Computed values

r2SCAN meta-GGA predicts that YSc₄N₅ (space group Immm, orthorhombic) has a calculated min. direct gap of 0.902 eV. GGA-PBE predicts that a 2D slab of AlN has an E_vac − E_VBM of 5.32 eV. GGA-PBE gives Cs2TeSe2 (space group Cmc21) (-0.8% uniaxial strain along [010]) a distance from Cs to its farthest first-shell neighbor of 4.215 Å and an average transverse strain of 0.251 %. PET-OMAD-S (machine-learned potential) gives InScN2 (space group P3m1) (on the lattice of InGaN2) a bulk elastic modulus of 208 GPa. HSE06@PBE gives In2PBr (space group P-6m2) (at 1 GPa) a calculated bandgap of 0.75 eV. HSE06 hybrid DFT gives Mg₄HfSnO₈ (space group P2/m, monoclinic) a calculated bandgap of 5.24 eV. EAM (force field) gives WMoAl₁₀ (space group P312, trigonal) (ε_biax = -2% in the (0001) plane) an atomic volume of 16.6 Å^3/atom. GGA-PBE gives Ga3AlO6 (space group Cm) (+0.5% biaxial strain in the (100) plane) (remark: doubtful) a reciprocal of the direction-averaged inverse hole effective mass of 3.485 m₀. PET-OMAD-S (machine-learned potential) predicts that Ti₂CS (space group P6₃/mmc, hexagonal) (at 2 GPa) has an atomic volume of 12.0 Å^3/atom. In the lab, Ti2CS (P63/mmc) at ambient pressure shows a volume of 12.49 Å³/atom (diffraction). GGA-PBE gives Ti₃Ta₃C₄Si₂ (space group P3m1, trigonal) (ε_biax = +1.6% in the (0001) plane) an atomic volume of 12.8 Å^3/atom. GGA-PBE gives Fe₂CoAu (space group P4/mmm, tetragonal) (ε_biax = -1.5% in the (110) plane) (remark: doubtful) a unit-cell edge length c of 5.534 Å and a mean NN distance of 2.467 Å. PBE+D3(BJ) gives Ag5CuSn2 (space group Pm) a ΔHf of 0.02 eV/atom. PW91 gives TiPdZn2 (space group Fm-3m) a density of states within about 0.2 eV of the Fermi energy of 0.506 states/eV per atom and an avg. Fermi velocity vF of 3.139 10⁵ m/s. GGA-PBE predicts that Ga₃Ti₂AlO₉ (space group P3̄m1, trigonal) has a ΔHf of -1.97 eV/atom. GGA-PBE predicts that CuGaTi₂O₆ (space group P4/mmm, tetragonal) has a magnetic moment of 0.03 Bohr magnetons per atom. DFT-LDA gives In₃GaP₄ (space group P4̄3m, cubic) a ΔHf of -0.25 eV/atom.